Simulation summary

ordered HgSe0.5Te0.5 in R3m, No. 160 by SevenNet-l3i5 (machine-learned potential) (remark: without LO-TO splitting) → highest Γ-point phonon frequency 150 cm^-1
RbSn2N3O12 in R-3 by MS2 → electron effective mass m* 0.68 m_0
Pb2GaVO6 in P4/mmm, No. 123, pressure: 4 GPa by GGA-PBE → volume per atom 11.8 A^3/atom
Sr2HfTiO6 in Pmm2 by GGA-PBE (remark: doubtful) → hole effective mass (harmonic mean over directions) 1.433 m_0
tetragonal Ruddlesden-Popper Sr3Hf2O7 in I4/mmm by GGA-PBE → formation energy from the elements -3.24 eV atom⁻¹
SnGe2 in C2/m, No. 12, under biaxial strain of +3% in the (001) plane by PBE+D3 → density of states within about 0.2 eV of the Fermi energy 0.083 states/eV per atom, energy relative to the unstrained structure 14.05 meV per atom, average in-plane stress (tensile positive) 2.529 GPa
Cs2TiCl6 in Fm-3m, No. 225, pressure: 6 GPa by PBE0 → theoretical energy band gap 4.16 eV; vs experiment: Cs2TiCl6 (Fm-3m): optical gap 2.54 eV (film, optical absorption onset)
Y2Bi2Se3Te3 in Cm, No. 8, under biaxial strain of -1.5% in the (100) plane by PBE0@PBE → theoretical energy band gap 2.12 eV